[HSE06+D3] beta-tellurium dioxide, -0.8% uniaxial strain along [001]: volume = 15.6 Å³ per atom; vs experiment: unstrained TeO2 (Pbca): volume = 15.36 Å³/atom (diffraction)
[r²SCAN+rVV10+SOC] cesium hexafluoroaurate (space group No. 148) (remark: doubtful: this method may have relaxed the cell to another structure than the given one): volume = 17.7 Å³ per atom
[MACE-MPA-0 (machine-learned potential)] Sr3Al3Ge2NbO14 (space group P321): volume = 13.7 Å³ per atom
[r²SCAN+D4] C6H8I4Hg2N2 (space group P-1), at 8 GPa: volume = 13.3 Å³ per atom
[r²SCAN+D3(BJ)] PdCu2In2 (space group R-3m): volume = 15.8 Å³ per atom
[DFT-PBEsol] Ni2PdAuSn2 (space group No. 129): volume = 16.3 Å³ per atom
[MACE-MPA-0 (machine-learned potential)] Y6NbSe12 (space group R-3): volume = 27.1 Å³ per atom
[MACE-MPA-0 (machine-learned potential)] In3Al2Sb3As2 (space group No. 8): volume = 30.5 Å³ per atom
[DFT-r2SCAN] sodium aluminum fluoride (space group No. 139), at 15 GPa: volume = 11.5 Å³ per atom; vs experiment: Na3AlF6 (P21/c) at ambient pressure: volume = 11.72 Å³/atom (diffraction)
[HSE06+D3] AlIn3Br12 (space group No. 5): volume = 31.6 Å³ per atom
[GFN1-xTB (tight binding)] Ti3HfC4 (space group No. 65): volume = 10.3 Å³ per atom
[BEEF-vdW] Au2SnBi (space group No. 187), P-6m2 order with 100% unlike pairs: volume = 26.3 Å³ per atom
[DFT-r2SCAN] KNaBa2Br6 (space group No. 146): volume = 39.4 Å³ per atom
[DFT-PBEsol] RuCo2IrRh2Al6 (space group No. 25): volume = 12.6 Å³ per atom
[PET-OMat-S (machine-learned potential)] NiTi (space group No. 157), +1% uniaxial strain along [0001]: volume = 13.6 Å³ per atom; vs experiment: unstrained NiTi (P21/m): volume = 13.64 Å³/atom (diffraction)
[PET-OMAD-S (machine-learned potential)] Mg3Zn5S6Te2 (space group No. 156): volume = 22.6 Å³ per atom
[DFT-r2SCAN] Mg2Hg3Se4Te (space group No. 44): volume = 29.5 Å³ per atom
[MACE-MPA-0 (machine-learned potential)] Fe2Pd3Pt2Ni (space group Amm2), -3% uniaxial strain along [010]: volume = 14.1 Å³ per atom
[DFT-PBEsol] GeSb2Se4 (space group No. 119): volume = 25.4 Å³ per atom
[DFT-r2SCAN] Zr2Pt3 (space group No. 63): volume = 18.0 Å³ per atom
[rigid-ion Morse (force field)] thortveitite-type scandium pyrogermanate: volume = 12.6 Å³ per atom
[PET-OMAD-S (machine-learned potential)] CuNi2AuIn2 (space group No. 65), +3% uniaxial strain along [001]: volume = 17.0 Å³ per atom
[CHGNet 0.3.0 (machine-learned potential)] YPt2Ge2 (space group P4/nmm): volume = 18.9 Å³ per atom
[DFT-PBEsol] MgLaIrGe2 (space group No. 5): volume = 19.5 Å³ per atom